Computed values

tetragonal AgTlTe2 (#119)
functional: HSE06
volume: 29 Å³ per atom
expt.: volume = 29.23 Å³/atom (diffraction)

pyrite-type NiSe2
functional: PBE
lattice constant a: 5.937 Å
expt.: a = 5.95 Å (pyrite type)

hexagonal V6BaO11 (#194)
functional: PBE+U
computed least direct gap: 0.62 eV

rhombohedral InNaO2 (#166), on the r2SCAN structure
functional: LC-ωPBE
computed least direct gap: 9.02 eV
expt.: band gap = 3.9 eV (powder)

monoclinic NaSb (#14)
functional: rev-vdW-DF2
lattice constant a: 6.761 Å
lattice constant b: 6.340 Å
lattice constant c: 12.427 Å
cell angle β: 117.16 degrees
expt.: a = 6.8, b = 6.34, c = 12.48 Å (experimental cell quoted from Crystal Structures 1, on the paper's own axes)

zinc blende AlAs
functional: PBE0
electronic permittivity: 8.03
expt.: electronic permittivity = 8.2 (zinc-blende)

orthorhombic NiGd (#63)
functional: PET-OMATPES (a learned potential that was trained on r²SCAN), at its own relaxed structure and not DFT's
energy of formation: -0.3 eV per atom
expt.: formation enthalpy = -60 kJ/mol (by direct synthesis calorimetry)

Cs2Hg3I8 (Cm)
functional: HSE06+D3
remark: it relaxed far from the starting structure
computed least direct gap: 2.63 eV

InVO4 (Cmcm)
functional: PBE
computed band gap: 3.0 eV

H3PO4 (P21/c)
functional: rev-vdW-DF2
energy of formation: -1.6 eV per atom
expt.: formation enthalpy = -1279 kJ/mol, or -1.657 eV/atom (monoclinic)

clinopyroxene FeCaSi2O6
functional: revPBE+D3
elastic constant C33: 236 GPa
elastic constant C44: 47.8 GPa
elastic constant C66: 65.8 GPa

NaBrO3 (P213)
functional: revTPSS
isotropic shear modulus: 15.9 GPa
isotropic Young's modulus: 39.2 GPa
isotropic Poisson's ratio: 0.232
elastic constant C11: 48.6 GPa
elastic constant C12: 12.2 GPa
elastic constant C13: 12.2 GPa
expt.: shear modulus = 16.69 GPa (cubic, single crystal, 300 K, Hill average of single-crystal constants, adiabatic, ultrasonic pulse), Poisson's ratio = 0.265 (cubic, single crystal, 298 K, Hill average of single-crystal constants, adiabatic, ultrasonic pulse), C11 = 54.5 GPa (cubic, single crystal, 298 K), C12 = 17 GPa (single crystal, 298 K, ultrasonic)

Heusler GaMnRu2
functional: r²SCAN
volume: 13 Å³ per atom

D8m Mo5Si3
functional: PBE+D3
volume: 14 Å³ per atom
expt.: volume = 14.17 Å³/atom (diffraction)

MnP-type PdGe
functional: LAK
volume: 17 Å³ per atom
expt.: volume = 15.75 Å³/atom (diffraction)

Cs2AgSbCl6 double perovskite (Fm-3m)
functional: optB88-vdW
lattice constant a: 10.697 Å
expt.: a = 10.713 Å (powder X-ray diffraction)

GaInO3 II
functional: PBE0
volume: 11 Å³ per atom
expt.: volume = 11.42 Å³/atom (diffraction)

CsSCN (Pnma)
functional: revTPSS
lattice constant a: 8.147 Å
lattice constant b: 6.488 Å
lattice constant c: 8.461 Å
expt.: a = 7.978, b = 6.332, c = 8.332 Å (diffraction, on the paper's own axes)

cubic Bi12SiO20 (#197)
functional: HSE06
computed least direct gap: 3.97 eV

Ag2MoO4 (Fd-3m), on the r2SCAN structure
functional: B3LYP
computed band gap: 4.0 eV
expt.: optical gap = 3.38 eV (the highest of five samples, the lowest being 3.30 eV, at an unstated temperature, by diffuse reflectance, on a powder)

orthorhombic SrPbO3 (Pnma)
functional: HSE06+D3
volume: 14 Å³ per atom
expt.: volume = 14.54 Å³/atom (diffraction)

A15 IrV3 (#223)
functional: LDA
longitudinal speed of sound: 6.38 km/s
transverse speed of sound: 3.45 km/s
Debye temperature: 487 K
expt.: Debye temperature = 445 K (calorimetric, specific heat)

bixbyite Dy2O3, on the r2SCAN structure
functional: r²SCAN0
remark: 4f levels left out
computed band gap: 6.5 eV
expt.: band gap = 4.9 eV (optical edge)

BaIrO3 (Pm-3m)
functional: PBEsol
spin moment of Ir: 0.00 μB